Computed values

[CHGNet 0.3.0+D3(BJ) (machine-learned potential)] PbZnI4 (space group P3m1), -1.2% biaxial strain in the (0001) plane: mean atomic volume = 35.2 Å3/atom
[PBE+D3(BJ)] AuScO2 (space group P4mm): mean atomic volume = 13.7 Å3/atom
[r2SCAN] VO2 (space group I4/mmm), -0.5% isotropic strain within the (100) plane: density of electronic states g(E) within roughly 0.4 eV on either side of the Fermi level = 0.316 states/eV per atom, spin polarization near the Fermi level = 97.61 %, maximum site-projected spin moment = 1.047 Bohr magnetons, elastic strain energy = 0.073 meV atom⁻¹, ⟨σ_∥⟩ (tension positive) = -0.144 GPa
[PBEsol] MnFe2Ni5 (space group C222), +3% isotropic strain within the (001) plane: density of electronic states g(E) within roughly 0.2 eV on either side of the Fermi level = 0.914 states/eV per atom, spin polarization near the Fermi level = -51.10 %, maximum site-projected spin moment = 3.112 Bohr magnetons, elastic strain energy = 21.76 meV atom⁻¹, ⟨σ_∥⟩ (tension positive) = 10.22 GPa
[PET-OMat-S (machine-learned potential)] AlTaC2 (space group P3m1): single-crystal elastic constant C44 = 85.27 GPa
[PBEsol] MgGeO3 (space group R32), +2.4% isotropic strain within the (0001) plane: CBM effective mass = 0.28 m_0
[PBEsol] PdCuAl4 (space group P4/mmm): density of electronic states g(E) within roughly 0.2 eV on either side of the Fermi level = 0.340 states/eV per atom
[PBEsol] rock-salt SiC (space group Fm-3m): mean atomic volume = 8.2 Å3/atom; vs experiment: SiC (R3m): volume = 10.33 Å³/atom (diffraction)